First-principles data

[MACE-MPA-0 (machine-learned potential)] MgB4 [Pnma]: formation energy from the elements = -0.07 eV/atom; vs observed: formation enthalpy = -25.1 kcal/mol (298 K, high-temperature equilibrium)
[rev-vdW-DF2] Rb2PdF6 [Fm-3m] (remark: doubtful: it includes the strain energy of another functional's geometry): formation energy from the elements = -2.19 eV/atom
[MS2] ScZrNi4Al2 [P-6m2] (remark: doubtful: it includes the strain energy of another functional's geometry): formation energy from the elements = -0.58 eV/atom
[MACE-MPA-0+D3(BJ) (machine-learned potential)] ScSb5Se3Te6 [Cm], sheet, 1L: formation energy from the elements = -0.33 eV/atom
[DFT-PBEsol] Y2FeNiGe4 [Amm2]: formation energy from the elements = -0.68 eV/atom
[DFT-PBEsol] BaSe2 (barium diselenide) [C2/c]: formation energy from the elements = -1.41 eV/atom
[DFT-HSE06] Y2Cu2Ga [Immm] (remark: doubtful: it includes the strain energy of another functional's geometry): formation energy from the elements = -0.42 eV/atom
[PET-OMat-S (machine-learned potential)] Sc2RuNi [Fm-3m]: formation energy from the elements = -0.55 eV/atom
[DFT-r2SCAN] VMo3Ga2C2 [P3m1]: formation energy from the elements = -0.27 eV/atom
[DFT-HSE06] SrAuSbSe3 [P21/m] (remark: doubtful: it includes the strain energy of another functional's geometry): formation energy from the elements = -0.80 eV/atom
[SOGGA] SrAgCu2Sb2 [P-3m1] (remark: doubtful: it includes the strain energy of another functional's geometry): formation energy from the elements = -0.30 eV/atom
[SCAN] Cd8S6TeSe [Pm] (remark: doubtful: it includes the strain energy of another functional's geometry): formation energy from the elements = -0.70 eV/atom
[DFT-r2SCAN] MgZnO2 [P4/nmm]: formation energy from the elements = -2.25 eV/atom
[MS1] bismuthinite (bismuth sulphide) (remark: doubtful: it includes the strain energy of another functional's geometry): formation energy from the elements = -0.28 eV/atom; vs observed: formation enthalpy = -0.2966 eV/atom (298 K, tabulated standard enthalpy of formation)
[SevenNet-0 (machine-learned potential)] ScGaO3 [P6_3/mmc]: formation energy from the elements = -2.49 eV/atom
[AM05] NaAgAl2Se4 [I-4] (remark: doubtful: it includes the strain energy of another functional's geometry): formation energy from the elements = -0.75 eV/atom